{"compound": "ordered SrZr₀.₅Ti₀.₅O₃", "space_group": "P4/mbm, tetragonal", "method": "PBEsol", "energy difference ΔE with respect to the I4/m ordered configuration [meV per atom]": 1.929}
{"compound": "GaAl4P5", "space_group": "Imm2", "system": "at 1.5 GPa", "method": "PBEsol", "lowest zone-center optical phonon frequency (negative if imaginary) [cm⁻¹]": 87.90, "mean high-frequency relative permittivity": 8.718, "orientationally averaged refractive index in the long-wavelength limit": 2.953}
{"compound": "Ca3PbSe", "space_group": "Pm-3m", "system": "at 1 GPa", "method": "PW91", "remark": "doubtful: differences from other cells or methods may come from unequal k-meshes, smearings or other settings", "longitudinal sound speed in the polycrystalline material [km s⁻¹]": 4.087, "transverse elastic wave velocity in the polycrystal [km s⁻¹]": 2.385, "elastic Debye temperature θD [K]": 247.4}
{"compound": "cubic Rb₂Te", "method": "r²SCAN+D3(BJ)", "arithmetic mean of the Voigt and Reuss shear moduli [GPa]": 5.41, "E_Hill [GPa]": 14.28, "elastic tensor component C11 [GPa]": 20.89, "elastic tensor component C12 [GPa]": 9.53, "elastic tensor component C44 [GPa]": 5.23}
{"compound": "PbZnTe2", "space_group": "P-4m2", "system": "on the lattice of HgZnTe2", "method": "HSE06", "calculated band-gap energy [eV]": 0.61}
{"compound": "Ga4SbAs3", "space_group": "P-43m", "method": "PBEsol+D3(BJ)", "formation energy per atom [eV atom⁻¹]": -0.19}
{"compound": "LuH₃O₃", "space_group": "P6₃, hexagonal", "system": "under biaxial strain of +1.5% in the (112̄0) plane", "method": "PBE", "average electron effective mass [mₑ]": 0.45}
{"compound": "ordered Ga₀.₅Al₀.₅Sb", "space_group": "R3m, rhombohedral", "system": "(0001) plane strained biaxially by +2.4%, remaining dimensions unchanged", "method": "PET-OMAD-S (machine-learned potential)", "remark": "without LO-TO splitting", "highest Γ-point phonon frequency [cm⁻¹]": 306}
{"compound": "Ti₄CaS₈", "space_group": "R3̄m, rhombohedral", "method": "r²SCAN+rVV10", "remark": "doubtful: it includes the strain energy of another functional's geometry", "formation energy per atom [eV atom⁻¹]": -1.78}
{"compound": "GeSi3O8", "space_group": "P-4m2", "system": "at 6 GPa", "method": "SevenNet-0+D3(BJ) (machine-learned potential)", "volume [A^3/atom]": 17.3}
{"compound": "ordered Zr₀.₅Ti₀.₅N", "space_group": "R3̄m, rhombohedral", "system": "ε = -3.6% along [112̄0], all other strain components zero", "method": "PBEsol", "N(E) within ~0.2 eV of EF [states/eV per atom]": 0.374}
{"compound": "InGa3SeS3", "space_group": "P3m1", "method": "GW (G0W0@PBE)", "calculated band-gap energy [eV]": 2.07}
{"compound": "RhCu", "space_group": "P-6m2", "system": "-1% biaxial strain in the (0001) plane", "method": "PBEsol", "lattice parameter along the a axis [Å]": 2.598, "c-axis lattice parameter [Å]": 4.293, "calculated density [g/cm3]": 11.02, "nearest-neighbor distance averaged over all atoms [Å]": 2.598, "shortest bond length from Rh to its first coordination sphere [Å]": 2.598, "first-shell Rh bond distance (max.) [Å]": 2.619}
{"compound": "ordered Hg₀.₅Zn₀.₅Te", "space_group": "P4̄m2, tetragonal", "system": "at the lattice parameters of CdZnTe₂", "method": "PBE", "nearest-neighbor distance averaged over all atoms [Å]": 2.733, "mean distance d_avg of the 4 nearest atoms from the Hg site [Å]": 2.854}
{"compound": "CoCa₃Ge₂O₈", "space_group": "C2/c, monoclinic", "method": "PBE+U", "formation energy per atom [eV atom⁻¹]": -2.60}
{"compound": "R-phase FeBiO₃", "system": "-1.6% [0001] uniaxial strain", "method": "PBE", "remark": "not the ground state", "magnetic moment per atom [μB/atom]": 0.74, "observed": "FeBiO3 (perovskite): saturation moment per atom 0.01 μB (in a saturating field, 5 K, weak ferromagnetism of canted antiferromagnet, epitaxial film, SQUID magnetometry)"}
{"compound": "Cu₂Sc", "space_group": "P6/mmm, hexagonal", "system": "P = 3 GPa", "method": "r²SCAN", "lattice parameter along the a axis [Å]": 4.160, "c-axis lattice parameter [Å]": 2.989, "calculated density [g/cm3]": 6.380, "nearest-neighbor distance averaged over all atoms [Å]": 2.544, "mean distance d_avg of the 11 nearest atoms from the Cu site [Å]": 2.741}
{"compound": "In₂Ba₃O₅Cl₂", "space_group": "I4/mmm, tetragonal", "method": "PET-OMAD-S (machine-learned potential)", "volume [A^3/atom]": 18.6, "observed": "volume 18.64 Å³/atom (diffraction)"}
{"compound": "AlGaInP₃", "space_group": "P3m1, trigonal", "system": "under biaxial strain of -1% in the (0001) plane", "method": "PET-OMat-S (machine-learned potential)", "volume [A^3/atom]": 22.3}
{"compound": "In₃Sc₄N₇", "space_group": "C2/m, monoclinic", "system": "+1% [010] uniaxial strain", "method": "SevenNet-l3i5 (machine-learned potential)", "E_strain [meV per atom]": 0.919, "applied uniaxial stress (σ > 0 for tension) [GPa]": 2.380}
{"compound": "NiFe₃B₂", "space_group": "Fmm2, orthorhombic", "method": "LDA", "first-shell Fe bond distance (max.) [Å]": 2.637}
{"compound": "cubic TaN", "method": "PBE", "remark": "doubtful: it includes the strain energy of another functional's geometry", "formation energy per atom [eV atom⁻¹]": -0.82, "observed": "TaN (hexagonal): formation enthalpy -251 kJ/mol, or -1.3 eV/atom (298 K)"}
{"compound": "CoRu", "space_group": "R3̄m, rhombohedral", "system": "strained +5.4% in shear between [112̄0] and [11̄00]", "method": "r²SCAN", "remark": "not the ground state", "magnetic moment per atom [μB/atom]": 1.15}
{"compound": "IrLaGe₃", "space_group": "I4mm, tetragonal", "system": "at the lattice parameters of LaIrSi₃", "method": "PBEsol", "N(E) within ~0.2 eV of EF [states/eV per atom]": 0.274}